crystal, symmetry, case, functional, result, experimental value
Hg₂SnPb₂Se₅, "R3m, rhombohedral", -, PBEsol, DOS within ~0.2 eV of E_F 0.154 states/eV per atom, -
PtRhMo₄, "F-43m, cubic", -, PBEsol, DOS within ~0.2 eV of E_F 0.818 states/eV per atom, -
Ir₂Sc₄Li, "R-3m, rhombohedral", -, LDA, DOS within ~0.2 eV of E_F 0.854 states/eV per atom, -
Pd₂Si, "P6₃/mmc, hexagonal", pressurized to 20 GPa, PBEsol, DOS within ~0.2 eV of E_F 0.393 states/eV per atom, -
Sn4N, Cmce, -, PBEsol, DOS within ~0.2 eV of E_F 0.393 states/eV per atom, -
Mo₅NbTi₄, "P4/mmm, tetragonal", -, PBEsol, DOS within ~0.2 eV of E_F 1.445 states/eV per atom, -
BiZn₂CdSb, "P-3m1, trigonal", ε_biax = -1.5% in the (0001) plane, PBEsol, DOS within ~0.2 eV of E_F 0.353 states/eV per atom; E_strain 3.638 meV atom⁻¹; half-trace of the in-plane stress tensor (compression negative) -1.486 GPa, -
CoNi, Pmma, at 5 GPa, PBEsol, DOS within ~0.2 eV of E_F 1.034 states/eV per atom; mean carrier speed at the Fermi energy 2.645 10⁵ m/s; spin polarization ratio near the Fermi energy -71.84 %; maximum local spin moment 1.675 μ_B; orbital moment of the most magnetic element 0.068 μ_B, "CoNi (Fm-3m) at ambient pressure: ordered moment = 1.8 μB (for Co, neutron diffraction)"
Bi₅PbHg₂, "Cm, monoclinic", "+2.4% biaxial strain in (010), no Poisson relaxation", WC, DOS within ~0.2 eV of E_F 0.485 states/eV per atom, -
Al₄AuCo₂, "Imm2, orthorhombic", -, HSE06, DOS within ~0.2 eV of E_F 0.292 states/eV per atom, -
Sn₄CuPd₂Co, "P3m1, trigonal", fixed CoAu₂CuSn₄ cell, r2SCAN+rVV10, DOS within ~0.2 eV of E_F 0.567 states/eV per atom, -
ReSn₂S₃Se₃, "Cm, monoclinic", -, HSE06, DOS within ~0.2 eV of E_F 0.120 states/eV per atom, -
VPd2Au, P4/mmm, -, HSE06, DOS within ~0.2 eV of E_F 0.696 states/eV per atom; mean carrier speed at the Fermi energy 4.670 10⁵ m/s, -
Cd₂GeO₄, "I4/mmm, tetragonal", fixed Pb₂GeO₄ cell, LDA, DOS within ~0.2 eV of E_F 0.160 states/eV per atom, -
Ge3Se, Cmcm, -, HISS, DOS within ~0.2 eV of E_F 0.360 states/eV per atom, -
CuAu₃Re, "C2/c, monoclinic", ε_biax = -2% in the (100) plane, r2SCAN, DOS within ~0.2 eV of E_F 0.450 states/eV per atom; spin polarization ratio near the Fermi energy 24.19 %; maximum local spin moment 1.769 μ_B, -
Au₂Mo, "Immm, orthorhombic", fixed MoPd₂ cell, PBEsol, DOS within ~0.2 eV of E_F 1.040 states/eV per atom; mean carrier speed at the Fermi energy 3.354 10⁵ m/s, -
IrRuGa₂, "Fm-3m, cubic", -, TASK, DOS within ~0.2 eV of E_F 0.236 states/eV per atom, -
Sn₄AgCuZrHf, "Pmm2, orthorhombic", -, vdW-DF3-opt2, DOS within ~0.2 eV of E_F 0.489 states/eV per atom, -
Fe₅Te₄, "I4/m, tetragonal", -, HSE06, DOS within ~0.2 eV of E_F 0.217 states/eV per atom; spin polarization ratio near the Fermi energy 54.24 %; maximum local spin moment 2.979 μ_B, -
SnNi₆Sr₂, "C2/m, monoclinic", -, PBEsol, DOS within ~0.2 eV of E_F 0.870 states/eV per atom, -
C15 ZrFe2, Fd-3m, -1% biaxial strain in the (001) plane, PBEsol, DOS within ~0.2 eV of E_F 0.929 states/eV per atom; spin polarization ratio near the Fermi energy -18.34 %; maximum local spin moment 1.677 μ_B; E_strain 2.204 meV atom⁻¹; half-trace of the in-plane stress tensor (compression negative) -2.423 GPa, "unstrained ZrFe2 (Fd-3m): ordered moment = 2.11 μB (single crystal, for Fe, 4.2 K, polarized and unpolarized neutron diffraction)"
LaIrPtSi2, P4/nmm, -, BLYP, DOS within ~0.2 eV of E_F 0.350 states/eV per atom, -
Cu₂MgGeTe₄, "Amm2, orthorhombic", -, optPBE-vdW, DOS within ~0.2 eV of E_F 0.369 states/eV per atom, -